Computed values

Formula; Symmetry; Case; Method; Remark; Result; measured
MnTiO2Br2; -; isolated sheet; DFT (PBE); -; largest atomic spin magnetic moment 4.682 μ_B; -
KCr3O8; C2/m; -1% uniaxial strain along [001]; DFT-LDA; -; largest atomic spin magnetic moment 1.704 μ_B; -
LiCrS2; No. 12; biaxially strained by +1.6% in the (001) plane, cell otherwise fixed; DFT (PBEsol); -; "largest atomic spin magnetic moment 2.696 μ_B; energy relative to the unstrained structure 3.987 meV atom⁻¹; average in-plane normal stress (+ tensile, − compressive) 2.783 GPa"; unstrained LiCrS2 (P-3m1): ordered moment = 2.26 μB (powder, for Cr, neutron diffraction)
Ce2MnN2Cl2; No. 139; under uniaxial strain of +3% in the [001] direction; DFT (PBEsol); doubtful; largest atomic spin magnetic moment 0.509 μ_B; -
Sr3CdFe2O6; No. 12; biaxially strained by +1.6% in the (100) plane, cell otherwise fixed; DFT (PBE); -; "largest atomic spin magnetic moment 3.044 μ_B; energy relative to the unstrained structure 5.563 meV atom⁻¹; average in-plane normal stress (+ tensile, − compressive) 3.943 GPa"; -
Mn2SSe; No. 99; (001) biaxial strain, ε = +1%; DFT-LDA; -; largest atomic spin magnetic moment 3.702 μ_B; -
Be3Gd2Zn3Sb3; P-62m; -; PBE+U; -; largest atomic spin magnetic moment 6.920 μ_B; -
CoBr2 (cobalt bromide); -; isolated sheet; DFT (PBE); -; largest atomic spin magnetic moment 2.417 μ_B; -
LiFePO4 (LFP); No. 82; -; DFT (PBEsol); -; "largest atomic spin magnetic moment 3.473 μ_B; total-energy difference E − E_Pnma 54.03 meV atom⁻¹"; LiFePO4 (olivine, Pnma): ordered moment = 3.93 μB (single crystal, for Fe, 10 K, single-crystal neutron diffraction)
CsBa2Co2F9; No. 160; -; r2SCAN meta-GGA; -; largest atomic spin magnetic moment 2.740 μ_B; -
Pb2FeTaO6 (lead iron tantalate); No. 25; (010) biaxial strain, ε = +2%; rSCAN; not the ground state; largest atomic spin magnetic moment 4.119 μ_B; unstrained Pb2FeTaO6 (alloy, R3m): ordered moment = 3.08 μB (for Fe, 10 K, neutron powder diffraction)
Sr2NiWO6 (strontium nickel tungstate); No. 225; with the lattice vectors of Ba2NiWO6; r2SCAN meta-GGA; -; largest atomic spin magnetic moment 1.707 μ_B; Sr2NiWO6 (I4/m): ordered moment = 1.9 μB (for Ni, give or take 0.2, at 1.5 K, by neutron diffraction, on a powder)
Gd2O3 (gadolinia); No. 191; -; DFT (PBE); -; largest atomic spin magnetic moment 7.009 μ_B; -
GdV2Fe10; Immm; -; PBE+U; -; largest atomic spin magnetic moment 7.040 μ_B; -
NiPt6Si; No. 123; -; DFT (PBE); doubtful; largest atomic spin magnetic moment 0.612 μ_B; -
Cr2AlVSe6; No. 146; -; DFT (PBEsol); -; largest atomic spin magnetic moment 2.924 μ_B; -
FeNiBi2O8; No. 44; -; PBE+U; -; largest atomic spin magnetic moment 4.180 μ_B; -
Sr3CdCrO6; No. 167; -; r2SCAN meta-GGA; -; largest atomic spin magnetic moment 2.130 μ_B; -
LiYMnO4; No. 62; -; PBE+U; -; largest atomic spin magnetic moment 2.940 μ_B; -
spinel manganese dioxide; -; (001) biaxial strain, ε = -2.25%; LDA+U; -; largest atomic spin magnetic moment 2.765 μ_B; unstrained MnO2 (rutile, P42/mnm): ordered moment = 2.34 μB (for Mn, neutron scattering)
Mg6CrNi3O12; No. 155; -; PBE+U; -; largest atomic spin magnetic moment 2.900 μ_B; -
CoCl2 (cobalt(II) chloride); No. 164; -; HSEsol; -; largest atomic spin magnetic moment 2.679 μ_B; CoCl2 (rhombohedral, R-3m): ordered moment = 3.1 μB (for Co, neutron diffraction)
monoclinic MnSb2S4; C2/m; -; r2SCAN+rVV10; -; largest atomic spin magnetic moment 4.388 μ_B; -
Mg3Co3B4O12; No. 146; -; r2SCAN meta-GGA; -; largest atomic spin magnetic moment 2.680 μ_B; -
Sr4Cr2O7; No. 64; -; r2SCAN meta-GGA; -; largest atomic spin magnetic moment 2.810 μ_B; -
HfTi2VO8; No. 65; (010) biaxial strain, ε = +1.6%; SCAN; -; largest atomic spin magnetic moment 0.962 μ_B; -
HfNiGe; No. 216; with the lattice vectors of HfNiSn; DFT (PBEsol); -; "largest atomic spin magnetic moment 0.000 μ_B; ν_VRH 0.205; polycrystalline P-wave velocity 4.309 km s⁻¹; S-wave velocity of the polycrystalline material 2.624 km s⁻¹; θ_D from elastic constants 327.1 K"; -
Mn2BiCl; No. 156; at 1.5 gigapascals; r2SCAN meta-GGA; -; largest atomic spin magnetic moment 4.232 μ_B; -
CuCrO2 (cuprous chromite); No. 12; with the lattice vectors of PdCrO2; DFT (PBE); -; largest atomic spin magnetic moment 2.705 μ_B; unstrained CuCrO2 (R-3m): ordered moment = 2.8 μB (single crystal, for Cr, 5 K, neutron diffraction)
K2CoSi2O6; No. 20; -; PBE+U; -; largest atomic spin magnetic moment 2.700 μ_B; -
Cs2KMnF6; I4/mmm; -; r2SCAN meta-GGA; -; largest atomic spin magnetic moment 3.740 μ_B; -
TiReS2Se2; P-6m2; -2.25% biaxial strain in the (0001) plane; vdW-DF; doubtful; largest atomic spin magnetic moment 0.268 μ_B; -